HSEsol predicts that NaCd2GaTe4 (I-4m2) has a V/N of 32.5 A^3/atom.
GGA-PBE predicts that rhombohedral Tl3Ag5Te4 (R3m, no. 160) has a V/N of 28.9 A^3/atom.
r2SCAN+rVV10 gives Li3N (Fm-3m) a V/N of 7.6 A^3/atom. When Li3N (P6/mmm) is measured, the volume is 11.36 Å³/atom (diffraction).
r2SCAN meta-GGA predicts that cubic CdFe3S4 (P-43m, no. 215) has a V/N of 20.7 A^3/atom.